Calculated properties

## LiFeSi2O6 (space group P21/c)
r2SCAN+U results
V/N: 10.4 A^3/atom
experiment: volume = 10.35 Å³/atom (200 K, diffraction)